DFT results

Compound	Symmetry	System	Theory	Remark	Result	expt.
Rh4Sn3Pb5	P-43m, cubic	uniaxially strained by +2.4% along [110]	GGA-PBEsol	without LO-TO splitting	highest optical phonon frequency at Γ 159 cm⁻¹	-
MgY2	P4/mmm, tetragonal	-	optB86b-vdW	-	calculated energy gap 0.00 eV	-
SnGe2SiS8	P-4, tetragonal	-	PET-OMat-S (machine-learned potential)	without LO-TO splitting	highest optical phonon frequency at Γ 512 cm⁻¹	-
InGa2P2As	Cm, monoclinic	lattice fixed to that of InGa2P2Sb	r²SCAN	-	nearest-neighbor distance averaged over all atoms 2.465 Å; ⟨d_NN⟩ (As site, 4-fold coordination) 2.564 Å	-
ZnBr3	C2, monoclinic	-	r²SCAN	-	calculated minimum vertical band gap 2.626 eV	-
ZrNb3CN3	Amm2, orthorhombic	-	GGA-PBEsol	-	frequency of the lowest Γ-point optical mode (negative values denote imaginary frequencies) 101.7 cm⁻¹	-
AuRhCuZn	F-43m, cubic	-	r²SCAN	-	dimensionless electron–phonon coupling λ_el-ph 0.099; average distance an electron travels between collisions at 300 K 43.23 nm	-
Sc3Ni2Zn	P4/mmm, tetragonal	-	MACE-MPA-0 (machine-learned potential)	-	frequency of the lowest Γ-point optical mode (negative values denote imaginary frequencies) 82.54 cm⁻¹	-
CuAl	Pm-3m, cubic	+2.4% (001) biaxial strain	rSCAN	-	average volume per atom 12.9 Å3/atom	unstrained CuAl (C2/m): volume = 14.03 Å³/atom (diffraction)
ordered Nb0.25Ta0.75	P4/mmm, tetragonal	-	PET-OMAD-S (machine-learned potential)	without LO-TO splitting	highest optical phonon frequency at Γ 192 cm⁻¹	-
cubic perovskite BaNbO3	Pm-3m, cubic	-	r²SCAN	-	589 nm reflectivity 41.29 %; n at 589 nm 0.264; extinction coefficient k at 589 nm 0.449; n at 193 nm 1.205; extinction coefficient k at 193 nm 0.926	-
Cu2HgGeS2Te2	C2, monoclinic	+2% biaxial (010) strain at constant perpendicular cell length	HISS	-	calculated minimum vertical band gap 1.109 eV; strain energy per atom 7.594 meV per atom; average of the two in-plane principal stresses (tension taken as positive) 2.429 GPa	-